First-principles data

CdPdF₆ (space group R3̄), on the lattice of CdSnF6; DFT (PBEsol); average distance from each atom to its closest neighbor: 1.971 Å; average of the 6 shortest interatomic distances from the Pd site: 1.933 Å
Al₃BN₂P₂ (space group P4̄m2), +0.8% uniaxial strain along [001]; MACE-MPA-0+D3(BJ) (machine-learned potential); strain energy: 0.306 meV per atom; σ (uniaxial, tension positive): 0.992 GPa
Sc₂SN (space group P4/mmm); DFT (PBEsol) (remark: doubtful); density of states within about 0.4 eV of the Fermi energy: 0.269 states/eV per atom
beta-tin, at 2 GPa; PET-MAD-S 1.6 (machine-learned potential); V/N: 27 Å^3/atom [measured: Sn (I41/amd) at ambient pressure: volume 27.05 Å³/atom (diffraction)]
MgZn2O3 (space group I4/mmm); DFT (PBE) (remark: doubtful: it includes the strain energy of another functional's geometry); formation energy: -1.8 eV atom⁻¹
wurtzite ZnS (space group P63mc), +3% biaxial strain in the (0001) plane, other dimensions held; GLLB-SC; effective mass of electrons: 0.20 m_0 [measured: unstrained ZnS (P63mc): electron mass 0.28 m_e (experimental value quoted from Madelung's 1992 compilation)]
B4 zinc(II) oxide, -1.5% biaxial strain in the (0001) plane; GLLB-SC; harmonic average of the effective mass of holes over crystal directions: 0.650 m_0 [measured: unstrained ZnO (wurtzite, P63mc): hole mass 0.59 m_e]
HfNiGe (space group F4̄3m); LDA (VWN); effective mass of electrons: 0.61 m_0
ScAlGaN₃ (space group P3m1); DFT (PBE); harmonic average of the effective mass of holes over crystal directions: 0.689 m_0; VRH shear modulus G: 144.4 GPa; E_Hill: 356.4 GPa; single-crystal elastic constant C11: 454.9 GPa; single-crystal elastic constant C12: 125.0 GPa
rock-salt titanium monocarbide, -1.5% uniaxial strain along [111], other dimensions held; r2SCAN meta-GGA; density of states within about 0.2 eV of the Fermi energy: 0.131 states/eV per atom; polarization-averaged intraband plasma energy: 3.832 eV; Drude plasma frequency for light polarized in the basal plane: 3.761 eV; c-axis Drude plasma frequency: 3.969 eV; product of resistivity and electron mean free path, averaged over directions: 23.20 10⁻¹⁶ Ω m²; bulk resistivity × MFP, basal plane: 24.49 10⁻¹⁶ Ω m²
LaB₆ (lanthanum hexaboride) (space group Pm3̄m), -2.4% biaxial strain in the (001) plane; DFT (PBE); density of states within about 0.2 eV of the Fermi energy: 0.126 states/eV per atom; strain energy: 19.52 meV per atom; direction-averaged in-plane stress σip (positive for tension): -13.22 GPa
B1 lead sulphide; GLLB-SC; theoretical Eg: 0.9 eV [measured: band gap 0.41 eV (powder, diffuse reflectance)]
Pb3Se2Te (space group P-3m1); AM05 (remark: doubtful: it includes the strain energy of another functional's geometry); formation energy: -0.5 eV atom⁻¹
MgS (space group F-43m); GW (G₀W₀@PBEsol); theoretical lowest direct bandgap: 5.070 eV
NbTa₂C₃ (space group P3̄m1), on the lattice of HfTa2C3; r2SCAN meta-GGA; density of states within about 0.2 eV of the Fermi energy: 0.324 states/eV per atom; polarization-averaged intraband plasma energy: 7.418 eV; Drude plasma frequency for light polarized in the basal plane: 7.474 eV; c-axis Drude plasma frequency: 7.303 eV; product of resistivity and electron mean free path, averaged over directions: 7.720 10⁻¹⁶ Ω m²; ρλ along the c-axis: 8.096 10⁻¹⁶ Ω m²
hcp Mg (space group P63/mmc), -3% biaxial strain in the (0001) plane; DFT (PBE); density of states within about 0.2 eV of the Fermi energy: 0.400 states/eV per atom; Fermi-surface average of vF: 9.785 10⁵ m/s; polarization-averaged intraband plasma energy: 7.760 eV; Drude plasma frequency for light polarized in the basal plane: 7.255 eV; c-axis Drude plasma frequency: 8.682 eV; product of resistivity and electron mean free path, averaged over directions: 9.569 10⁻¹⁶ Ω m²
NbO (niobium monoxide) (space group Pm3̄m), at 3 GPa; DFT-LDA (remark: doubtful); density of states within about 0.2 eV of the Fermi energy: 0.359 states/eV per atom
SrLi (space group Pm-3m); r2SCAN meta-GGA; V/N: 39 Å^3/atom
Ti₂InB (space group P6₃/mmc); DFT (PBEsol); single-crystal elastic constant C33: 214.2 GPa; single-crystal elastic constant C44: 68.26 GPa; VRH Poisson's ratio: 0.237; polycrystalline longitudinal sound velocity: 5.989 km/s; speed of sound (shear waves, polycrystal): 3.515 km/s; Debye characteristic temperature from elastic data: 462.4 K
CuPt-ordered In₀.₅Al₀.₅P (space group R3m); DFT (PBEsol); Debye characteristic temperature from elastic data: 374.6 K
RuIr (space group R3̄m); rSCAN; V/N: 14 Å^3/atom
cubic cadmium telluride, +1.5% uniaxial strain along [001]; r2SCAN meta-GGA; V/N: 35 Å^3/atom [measured: unstrained CdTe (F-43m): volume 34.01 Å³/atom (diffraction)]
Hf₂TiCN₂ (space group P3m1); DFT (PBEsol); bulk modulus K: 265 GPa
GaBPSb (space group P3m1); rSCAN; V/N: 19 Å^3/atom